Formula  Symmetry  Case  Method  Remark  Result  measured
CoFe2Pt3  C2/m  -  PBEsol  without LO-TO splitting  top zone-centre optical mode 245 cm⁻¹  -
Hf3OTa  Pm-3m  uniaxial [110] strain of +4.5%, laterally clamped  r2SCAN  -  average DOS within approximately ±0.2 eV of the Fermi level 0.460 states/eV per atom; elastic strain energy 30.80 meV/atom; uniaxial stress (tension positive) 12.00 GPa  -
BiIn2LaTe4  P2/m  biaxially strained by +2.4% in the (001) plane  HISS  doubtful: the gap is so narrow that the bands may be crossed or inverted  calculated minimum direct band gap 0.963 eV  -
MgSe3Te2Zn4  R3m  -  LDA  doubtful: it includes the strain energy of another functional's geometry  formation enthalpy -0.58 eV per atom  -
ZrAuGa  P63mc  -  r2SCAN+SOC  -  formation enthalpy -0.73 eV per atom  -
HfRu2Sb  P4/mmm  -  MS2  -  average DOS within approximately ±0.2 eV of the Fermi level 0.364 states/eV per atom; avg. Fermi velocity vF 4.459 10⁵ m/s  -
SiGe  Pmm2  -  evGW0@PBEsol  -  calculated band-gap energy 0.91 eV  Si0.5Ge0.5 (alloy, amorphous): optical gap = 1.45 eV (film, hydrogenated a-Si,Ge:H, about 50 at.% Ge, glow discharge, Tauc plot)
Fr2H6Pd  Fm-3m  P = 3 GPa  PBEsol  -  average volume per atom 17.4 Å³/atom  -
AsNaSn  P3m1  -  LC-ωPBE  -  calculated minimum direct band gap 5.428 eV  AsNaSn (P63mc): smallest direct gap = 0.76 eV (powder, diffuse reflectance)
Hf2N4TiZr  P-6m2  -  HSE06  -  formation enthalpy -1.72 eV per atom  -
Mg2O3Zn  I4/mmm  +0.8% [001] uniaxial strain  PET-OMat-S+D3(BJ) (machine-learned potential)  -  elastic strain energy 0.416 meV/atom; uniaxial stress (tension positive) 1.701 GPa  -
BaCdSe2  P63/mmc  -  HSE06  -  calculated band-gap energy 1.92 eV  -
C2NbTiW2  Pm  -  PBEsol  -  average volume per atom 12.7 Å³/atom  -
NbPtS2Se2  P-3m1  -  r2SCAN+D3(BJ)  -  lowest q = 0 optical phonon frequency ν_opt (minus sign if imaginary) 28.45 cm⁻¹  -
N2SiZn  R3m  -  DSH  -  calculated minimum direct band gap 2.277 eV  -
AgCu  R-3m  lattice parameters set to PtCu values  HSE06  -  average DOS within approximately ±0.2 eV of the Fermi level 0.224 states/eV per atom; avg. Fermi velocity vF 15.25 10⁵ m/s  -
BiCuIn2Se2  I-4m2  -  PBEsol  -  elastic constant C44 17.36 GPa; Poisson's ratio (Hill) 0.366; isotropic aggregate VP 3.285 km/s; vt (polycrystal) 1.509 km/s; Debye characteristic temperature from elastic data 166.2 K  -
F6SSr  C2  lattice parameters set to BaSF6 values  PBEsol  -  lowest q = 0 optical phonon frequency ν_opt (minus sign if imaginary) 39.86 cm⁻¹; mean high-frequency relative permittivity 2.255; mean long-wavelength refractive index 1.502  -
Mn2B  I4/mcm  on the lattice of Co2B  WC  -  average DOS within approximately ±0.2 eV of the Fermi level 1.002 states/eV per atom  -
Cr6Hf2Ta3Zr  Cmmm  -  PBEsol  -  lowest q = 0 optical phonon frequency ν_opt (minus sign if imaginary) 92.97 cm⁻¹  -
Be3CdSeTe3  R3m  lattice parameters set to Be3ZnSeTe3 values  PBEsol  without LO-TO splitting  top zone-centre optical mode 570 cm⁻¹  -
stannite Cu2ZnGeS4  I-42m  -  SG4  without LO-TO splitting  top zone-centre optical mode 371 cm⁻¹  -
BrH3Si  Cmc21  P = 3 GPa  rVV10  -  lowest q = 0 optical phonon frequency ν_opt (minus sign if imaginary) 54.13 cm⁻¹  -
BiInO6SbSc  R3  P = 8 GPa  HSE06  -  calculated minimum direct band gap 3.870 eV  -
Nb2AgC  P63/mmc  -  PBEsol  -  incompressibility 174 GPa  -
VRuO4  Cmmm  -  HSE06  doubtful: the cells may be in different spin or electronic states, so their differences needn't come from the stated change  formation enthalpy -1.65 eV per atom  -
O5Sc2Sr3Te  P4/mmm  -  PBEsol  -  average volume per atom 17.0 Å³/atom  -
AlAs4BIn2  Amm2  P = 4 GPa  B1WC  -  calculated band-gap energy 0.54 eV  -
CaO4Rb2Th  P2/m  -  HSE06+BSE  -  589 nm refractive index with excitonic contributions included 1.964  -
AsCuSeSi  R3m  -  PBEsol  -  average volume per atom 20.4 Å³/atom  -
Cs2NaSe4Ta  I-42m  -  PBEsol  -  average volume per atom 33.9 Å³/atom  -
TaVGe2Si2  C2/m  -  MACE-MPA-0 (machine-learned potential)  -  lowest q = 0 optical phonon frequency ν_opt (minus sign if imaginary) 118.9 cm⁻¹  -